Computed values

According to r2SCAN+U, BaSrFe4O8 in P-31m has an enthalpy of formation of -2.17 eV atom⁻¹.
At the derived from r2SCAN and from the RPA on formation and cohesion (on r2SCAN's orbitals) level, RuSe2 in Pa-3 shows an absolute difference between the RPA and DFT formation energies of 0.02 eV atom⁻¹.
At the r²SCAN level, trirutile copper(II) tantalate shows an enthalpy of formation of -2.53 eV atom⁻¹.
According to r²SCAN, Ca₂FP in Pmmn, no. 59 has a G-modulus of 35 GPa and a Young modulus of 87 GPa.
When Ti5Si3 (P63/mcm) is measured, the volume is 15.57 Å³/atom (diffraction). According to r²SCAN, D88 pentatitanium trisilicide has a V/N of 15.3 Å^3/atom.
According to r2SCAN+U, alpha-MnMoO4-type chromium orthovanadate in C2/m, no. 12 has an enthalpy of formation of -2.35 eV atom⁻¹.
At the r2SCAN+D4 level, the (110) surface plane of O₃P₄S₆ in P2₁/m, no. 11 shows a surface energy γ of 0.13 J m-2.
According to r2SCAN+rVV10, Se₅V in Cmcm, no. 63 has a maximum magnetic moment on an individual atom of 1.22 Bohr magnetons, a magnetization of 0.00 T, an abs(P(EF)) of 0.00 % and an energy by which FM order is favored over the best competing order of -9 meV per magnetic atom.
According to HSE06, GeHgNa₂Se₄ in I4̄, no. 82 has a computed minimum vertical gap between the valence and conduction bands of 2.15 eV.
At the r2SCAN+DMFT at 600 K with a fixed double counting, paramagnetic level, TaAs in I41md shows a DMFT bandgap Eg in the PM phase of 0.0 eV, a max. local √⟨m_z²⟩ (DMFT) of 1.65 Bohr magnetons and a largest long-time local moment (z component, paramagnetic DMFT) of 0.05 Bohr magnetons.
Measurements on HfAl (Cmcm) find a formation enthalpy of -79.79 kJ/mol, or -0.4135 eV/atom (direct synthesis calorimetry). According to r²SCAN, CrB-type HfAl in Cmcm has an enthalpy of formation of -0.46 eV atom⁻¹.
According to r2SCAN+DMFT at 600 K with a fixed double counting, Al₃Fe₂ in I4/mmm, no. 139 has a magnetic-ion character at the poorer band edge in DMFT, set to 0 if gapless or if a wide band determines the gap of 0.00 %.